Task: estimate the SevenNet-0 (machine-learned potential) result for tetragonal TaW₆Ru [No. 123].
Answer: lowest optical phonon at the zone centre (negative if imaginary) 49.59 cm⁻¹

Q: What does MS2 give for Fe2Pt7 [P-31m] (+0.5% uniaxial strain along [0001])?
A: The density of states within about 0.2 eV of the Fermi level is 0.821 states/eV per atom, the spin polarisation near the Fermi level is -21.41 % and the largest spin moment on one atom is 3.251 μB.

Task: estimate the MACE-MPA-0 (machine-learned potential) result for trigonal Sr₂CdZnO₂Se₂ [No. 156].
Answer: lowest optical phonon at the zone centre (negative if imaginary) 37.79 cm⁻¹

Q: What does MACE-MPA-0 (machine-learned potential) give for Sr2Cu3O5 [Cmmm] (-1% biaxial strain in the (010) plane)?
A: The volume is 13 Å³/atom.

Task: estimate the r2SCAN+D3(BJ) result for C18H10Br2N2O4 [P21/c] (at 1 GPa).
Answer: volume 10 Å³/atom
In the lab, C18H10Br2N2O4 (P21/c) at ambient pressure shows a volume of 11.16 Å³/atom (300 K, diffraction).

Q: What does BEEF-vdW give for orthorhombic MnFe₃Co₃Pt [No. 25] (+0.8% biaxial strain in the (010) plane)?
A: The volume is 13 Å³/atom.

Task: estimate the DFT (PBEsol) result for rhombohedral NaBe₂Zn₂P₃ [No. 160] (R3m order with 50% unlike pairs).
Answer: median energy of the optical transitions 4.191 eV and energy relative to the R-3m order with 67% unlike pairs -14.28 meV/atom

Task: estimate the OFR2 result for RbTiBr3 [P63/mmc].
Answer: density of states within about 0.2 eV of the Fermi level 0.545 states/eV per atom and spin polarisation near the Fermi level 80.61 %

Q: What does DFT (r2SCAN) give for SrPd4O8 [R-3m] (+3% biaxial strain in the (0001) plane)?
A: The mean in-plane stress, positive in tension is 6.187 GPa.

Q: What does SevenNet-0 (machine-learned potential) give for orthorhombic BaCu₄Se₃ [No. 63]?
A: The shear modulus (Hill average) is 17.00 GPa, the Young's modulus (Hill average) is 45.83 GPa, the Poisson's ratio (Hill average) is 0.348, the longitudinal speed of sound in a polycrystal is 3.375 km/s, the transverse speed of sound in a polycrystal is 1.631 km/s and the elastic Debye temperature is 199.7 K.

Q: What does DFT (PBEsol) give for Ba2LuWO6 [P4/mmm] (P4/mmm order with 67% unlike pairs)?
A: The calculated band gap is 0.0 eV.

Task: estimate the MACE-MPA-0 (machine-learned potential) result for trigonal ZrVN₂ [No. 156] (+1% biaxial strain in the (0001) plane).
Answer: energy relative to the unstrained cell 2.274 meV/atom and mean in-plane stress, positive in tension 3.477 GPa